With HSE, we obtain for monoclinic HfGeTe4 (C2/m) a theoretical least direct gap of 0.41 eV.

With HSE, we obtain for cristobalite-type BPO4 a theoretical least direct gap of 9.77 eV.

With HSE, we obtain for orthorhombic rubidium phosphide (RbP) (P2_12_12_1) a theoretical least direct gap of 1.67 eV.

With HSE, we obtain for monoclinic bismuth tantalum oxide (BiTaO4) (C2/c) a theoretical least direct gap of 4.40 eV. Measurements on BiTaO4 (P-1) find a band gap of 3.06 eV (powder, UV-vis diffuse reflectance).

Calculations on cubic rubidium lithium scandium chloride (Rb2LiScCl6) (Fm-3m) with HSE yield a theoretical least direct gap of 5.35 eV.

Calculations on K2I3Br (C2/m) with r2SCAN+rVV10 yield a theoretical least direct gap of 2.02 eV.

Calculations on monoclinic Ba4O3(O2) (Pm) with HSE yield a theoretical least direct gap of 3.61 eV.

Calculations on hexagonal lithium tin nitride (LiSnN) (P6_3mc) with HSE yield a theoretical least direct gap of 2.37 eV.